Simulation summary

Compound & Space group & System & Functional & Remark & Maximum zone-center phonon frequency (no LO-TO splitting) [1/cm] & experiment \\
\hline
CdGa2Se4 & P-42m & - & r2SCAN & without LO-TO splitting & 268 & CdGa2Se4 (I-4): highest zone-centre phonon = 257 cm⁻¹ (single crystal, room-temperature Raman) \\
Sc$_2$BaSnO$_6$ & R3, No. 146 & - & r2SCAN & without LO-TO splitting & 684 & - \\
Al$_2$GaB$_2$P$_5$ & Cm, No. 8 & +4.5% uniaxial strain along [010] & r2SCAN & without LO-TO splitting & 694 & - \\
Mg$_3$Pb$_2$HgS$_6$ & P3m1, No. 156 & - & r2SCAN & without LO-TO splitting & 360 & - \\
YInSe$_2$ & R$\bar{3}$m, No. 166 & - & PBEsol & without LO-TO splitting & 202 & - \\
W3Si4 & I4/mmm & - & PBEsol & without LO-TO splitting & 439 & - \\
Cs$_3$RbN$_6$I$_2$ & P4, No. 75 & - & PBEsol & without LO-TO splitting & 2089 & - \\
CaAsH & P2$_1$/m, No. 11 & - & r2SCAN & without LO-TO splitting & 1995 & - \\
SrFe$_2$O$_6$ & P$\bar{3}$1m, No. 162 & on the lattice of SrRu2O6 & PBEsol & without LO-TO splitting & 631 & - \\
Ir2In2B & Immm & at 3 GPa & HSE06 & without LO-TO splitting & 635 & - \\
Rb$_2$PbZnF$_6$ & Fm$\bar{3}$m, No. 225 & at 2.5 GPa & PBEsol & without LO-TO splitting & 506 & - \\
GeBi$_2$Te$_4$ & R$\bar{3}$m, No. 166 & -1.5% uniaxial strain along [0001] & GFN1-xTB (tight binding) & without LO-TO splitting & 179 & unstrained GeBi2Te4 (R-3m): highest zone-centre phonon = 159.8 cm⁻¹ (single crystal, 4 K, Raman scattering) \\